Simulation summary

compound & symmetry & system & theory & remark & result & measured \\
\hline
B1 ZrC & - & - & revPBE & - & theoretical electronic band gap 0.00 eV & - \\
Fe$_{3}$Co & P4/mmm, No. 123 & - & LAK & - & magnetic moment 2.46 μB per atom & Fe3Co (phase not stated): saturation moment per atom = 2.5 μB (approximate peak value of Fe-Co alloys near this composition) \\
Ta7Fe6 & R-3m & - & WC & doubtful: it includes the strain energy of another functional's geometry & formation enthalpy -0.22 eV atom⁻¹ & - \\
alpha-TeVO$_{4}$ & - & uniaxial [100] strain of +4.5% & PBE & doubtful & hole effective mass (harmonic mean over directions) 3.688 mₑ & - \\
Ru3PtNi3Ge4 & P3m1 & -0.75% biaxial strain in the (0001) plane & PBE & - & electronic density of states near the Fermi level (within about 0.4 eV) 0.710 states/eV per atom & - \\
CaBSnN & P4/nmm, No. 129 & - & optB88-vdW & - & cell volume per atom 18.4 Å3/atom & - \\
Ni$_{2}$CoFe$_{3}$ & Pmmm, No. 47 & P = 5 GPa & PBE & - & d$_{max}$ from Co to its first coordination shell 2.518 Å; (V − V$_{0}$)/V$_{0}$ -2.459 % & - \\
V$_{2}$HfC$_{2}$Si & P3m1, No. 156 & (0001) in-plane biaxial strain of -2.4% & PBE & - & cell volume per atom 11.9 Å3/atom & - \\
Sn$_{6}$NiCo$_{2}$ & P$\bar{3}$m1, No. 164 & - & PET-OMat-S (machine-learned potential) & - & compression modulus 88 GPa & - \\
HgMg$_{3}$S$_{2}$Se$_{2}$ & Cm, No. 8 & - & LDA & doubtful & hole effective mass (harmonic mean over directions) 0.698 mₑ & - \\
tetragonal potassium titanium fluoride K3TiF7 & P4/mbm, #127 & - & PBE & - & theoretical electronic band gap 3.19 eV & - \\
Co3NiSi8 & Pm-3m & - & LDA & - & cell volume per atom 12.4 Å3/atom & - \\
Sn$_{2}$GaInO$_{6}$ & R3, No. 146 & - & PBEsol & - & cell volume per atom 12.6 Å3/atom & - \\
ZnCdS$_{2}$ & P3m1, No. 156 & - & PBEsol & - & elastic tensor component C$_{33}$ 127.5 GPa; elastic tensor component C$_{44}$ 19.06 GPa; isotropic Poisson ratio (VRH) 0.347; polycrystalline longitudinal sound velocity 4.630 km s⁻¹; polycrystalline transverse sound velocity 2.242 km s⁻¹; Debye temperature from elastic wave velocities 267.8 K & - \\
Mo$_{5}$W$_{3}$N$_{8}$ & Cm, No. 8 & - & PBE & - & min. Mo–1NN distance 2.149 Å; d$_{max}$ from Mo to its first coordination shell 2.247 Å & - \\
Sr2Cu3O4Br2 & I4/mmm & - & MACE-MPA-0 (machine-learned potential) & - & formation enthalpy -1.58 eV atom⁻¹ & - \\
NiAs-type RhTe & - & constrained to the RhBi lattice & PBEsol & - & electronic density of states near the Fermi level (within about 0.2 eV) 0.680 states/eV per atom; average v$_{F}$ 5.149 10⁵ m/s; Drude plasma energy ħω_p averaged over directions 5.915 eV; ab-plane unscreened plasma frequency 5.559 eV; intraband plasma energy for polarisation parallel to the c axis 6.568 eV; mean ρ$_{0}$ × λ over crystal directions 9.525 10⁻¹⁶ Ω m² & - \\
NaCl-type AgI & - & +1.6% (001) biaxial strain, out-of-plane dimension fixed & revPBE & - & theoretical smallest valence-to-conduction band gap at the same k-point 2.560 eV & unstrained AgI (P63mc): band gap = 2.8 eV \\
CrLiS$_{2}$ & C2/m, No. 12 & (001) in-plane biaxial strain of +0.8% & MACE-MPA-0 (machine-learned potential) & - & cell volume per atom 16.2 Å3/atom & unstrained CrLiS2 (P-3m1): volume = 15.57 Å³/atom (diffraction) \\
NbTa$_{2}$C$_{3}$ & C2/m, No. 12 & - & SevenNet-l3i5 (machine-learned potential) & - & frequency of the lowest Γ-point optical mode (negative values denote imaginary frequencies) 62.86 cm-1 & - \\
NiRu$_{2}$ & P$\bar{3}$m1, No. 164 & - & PBEsol & - & mean ρ$_{0}$ × λ over crystal directions 4.319 10⁻¹⁶ Ω m²; ab-plane ρ × λ 3.829 10⁻¹⁶ Ω m²; c-axis resistivity–mean free path product 5.808 10⁻¹⁶ Ω m²; isotropic Poisson ratio (VRH) 0.288; polycrystalline longitudinal sound velocity 6.464 km s⁻¹; polycrystalline transverse sound velocity 3.529 km s⁻¹ & - \\
IrRu$_{2}$HfO$_{8}$ & Pmmm, No. 47 & (100) in-plane biaxial strain of +3% & MACE-MPA-0 (machine-learned potential) & - & cell volume per atom 11.9 Å3/atom & - \\
rock-salt TmSb & - & - & PBE & - & cell volume per atom 30.4 Å3/atom & volume = 28.14 Å³/atom (diffraction) \\
Ni$_{2}$Co$_{3}$Si$_{10}$ & C2/m, No. 12 & - & r2SCAN & - & electronic density of states near the Fermi level (within about 0.4 eV) 0.195 states/eV per atom & - \\